Simulation summary

Task: estimate the CHGNet 0.3.0 (machine-learned potential) result for NbSiC2 (space group P3m1).
Answer: V/N 12.3 Å^3/atom

Task: estimate the revPBE result for ferroelectric lithium niobate.
Answer: V/N 11.2 Å^3/atom
In experiments on it, the volume is 10.62 Å³/atom (293 K, diffraction).

Task: estimate the DFT (LDA) result for Cl5 Li2 P1 (space group I4/m, No. 87).
Answer: V/N 19.1 Å^3/atom

Q: What does DFT-PBEsol give for strontium diazenide (space group I4/mmm, No. 139)?
A: The V/N is 14.7 Å^3/atom.

Task: estimate the DFT-r2SCAN result for gallium nitride ([0001] axis strained uniaxially by -0.5%).
Answer: V/N 11.4 Å^3/atom
In the lab, unstrained GaN (P63mc) shows a volume of 11.52 Å³/atom (diffraction).

Q: What does WC give for Si8 Ta3 Ti1 (space group C222, No. 21) ([010] axis strained uniaxially by -1.2%)?
A: The V/N is 14.2 Å^3/atom.

Task: estimate the LAK result for rhombohedral barium titanate.
Answer: V/N 13.5 Å^3/atom
As measured, it has a volume of 12.84 Å³/atom (diffraction).

Task: estimate the PET-OMat-S+D3(BJ) (machine-learned potential) result for Bi1 Sb3 Te6 (space group R3m, No. 160) (biaxial ε_∥ = +1.5%, (0001) plane).
Answer: V/N 32.7 Å^3/atom

Q: What does DFT-PBEsol give for Ag3 In3 Sb1 Sn1 (space group Pmm2, No. 25) ([010] axis strained uniaxially by +1.2%)?
A: The V/N is 23.1 Å^3/atom.

Task: estimate the DFT-PBE result for CsCl-type AuMg ([001] axis strained uniaxially by +2.4%).
Answer: V/N 18.1 Å^3/atom
When unstrained AuMg (Pm-3m) is measured, the volume is 17.48 Å³/atom (diffraction).

Q: What does DFT-r2SCAN give for Al4 Ni1 Pt3 (space group R3, No. 146) (biaxial ε_∥ = +1%, (0001) plane)?
A: The V/N is 14.1 Å^3/atom.

Task: estimate the DFT-PBE result for Ni1 Ru1 Si4 (space group R3̄m, No. 166).
Answer: V/N 14.5 Å^3/atom

Q: What does DFT-r2SCAN give for beryllium bromide (space group P3₁21, No. 152)?
A: The V/N is 25.7 Å^3/atom.
Experiment gives BeBr2 (Ibam) a volume of 26.77 Å³/atom (diffraction).

Task: estimate the DFT-r2SCAN result for Bi1 Ga2 N3 (space group P3m1, No. 156).
Answer: V/N 14.0 Å^3/atom

Task: estimate the DFT-PBE result for ordered Y₃Sc₀.₅In₀.₅N₄ (space group P2/m, No. 10) (biaxial ε_∥ = +1%, (001) plane).
Answer: V/N 14.3 Å^3/atom

Task: estimate the DFT-PBEsol result for Al1 C1 O1 Sc1 (space group P6₃mc, No. 186).
Answer: V/N 11.5 Å^3/atom
As measured, Al1 C1 O1 Sc1 (R-3m) has a volume of 11.55 Å³/atom (293 K, diffraction).

Task: estimate the DFT-PBEsol result for Co1 Nb1 Sn1 (space group F4̄3m, No. 216) (biaxial ε_∥ = +0.75%, (001) plane).
Answer: V/N 17.2 Å^3/atom
As measured, unstrained Co1 Nb1 Sn1 (F-43m) has a volume of 17.53 Å³/atom (diffraction).

Q: What does PBE+D3(BJ) give for ordered InSe₀.₇₅S₀.₂₅ (space group P3m1, No. 156)?
A: The V/N is 28.4 Å^3/atom.

Task: estimate the SevenNet-l3i5 (machine-learned potential) result for Hf3Zr2N5 (space group C2/m) (+1.5% biaxial strain in the (001) plane).
Answer: V/N 12.1 Å^3/atom

Task: estimate the PET-OMAD-S (machine-learned potential) result for ordered Sn₀.₁₂₅Ge₀.₈₇₅ (space group Amm2, No. 38) ([100] axis strained uniaxially by +1%).
Answer: V/N 24.4 Å^3/atom

Task: estimate the DFT-PBE result for La3 Mn2 Sn7 (space group P2/m, No. 10).
Answer: V/N 26.3 Å^3/atom

Q: What does PET-OMat-S (machine-learned potential) give for Br3 Cl3 Cs3 Lu1 (space group R3m, No. 160) (external pressure of 1 GPa)?
A: The V/N is 40.9 Å^3/atom.

Q: What does PET-MAD-S 1.6+D3(BJ) (machine-learned potential) give for In2AlP3 (space group P3m1)?
A: The V/N is 23.6 Å^3/atom.

Q: What does GFN1-xTB (tight binding) give for 3R-molybdenum disulfide (space group R3m, No. 160) ([112̄0] axis strained uniaxially by +3.6%) (remark: doubtful: it relaxed to a cell whose proportions differ from the given one's by over 8%)?
A: The V/N is 18.2 Å^3/atom.
When unstrained MoS2 (R3m) is measured, the volume is 17.61 Å³/atom (diffraction).